Simulation summary

compound  symmetry  system  observed  theory  result
PbSnO₃ (lead metastannate)  Amm2  uniaxial strain ε = -3% along [001]  unstrained PbSnO3 (Fd-3m): band gap 2.8 eV (powder, UV-vis diffuse reflectance)  GW (G₀W₀@PBEsol)  computed band gap 2.25 eV
Nb₅Si₃ (pentaniobium trisilicide)  P6₃/mcm  -  Nb5Si3 (I4/mcm): volume 16.03 Å³/atom (diffraction)  PBE  cell volume per atom 16.3 Å3/atom